Computed values

[DFT-PBEsol] YGa2 (P6/mmm, hexagonal), under biaxial strain of -0.75% in the (11-20) plane: mean Fermi velocity ⟨vF⟩ = 6.337 10⁵ m/s, polarization-averaged intraband plasma energy = 4.892 eV, ρ0λ averaged over transport directions = 14.31 10⁻¹⁶ Ω m², energy difference ΔE with respect to the unstrained lattice = 1.204 meV/atom, average in-plane normal stress (+ tensile, − compressive) = -1.258 GPa
[DFT-PBEsol] zincblende gallium(III) arsenide, under biaxial strain of -4.5% in the (001) plane: atomic volume = 22 A^3/atom; vs experiment: unstrained GaAs (F-43m): volume 22.59 Å³/atom (diffraction)
[DFT-PBE] cubic BAs (F-43m), -1.5% biaxial strain in the (001) plane: atomic volume = 14 A^3/atom; vs experiment: unstrained BAs (F-43m): volume 13.63 Å³/atom (diffraction)
[DFT-PBEsol] rocksalt magnesia: lattice parameter a = 4.216 Å, crystal density = 3.572 g/cm³, average nearest-neighbor distance = 2.108 Å, average nearest-neighbor distance around Mg (CN = 6) = 2.108 Å; vs experiment: a = 4.2 Å (periclase, fully sintered), density 3.58 g/cm³ (Irtran 5)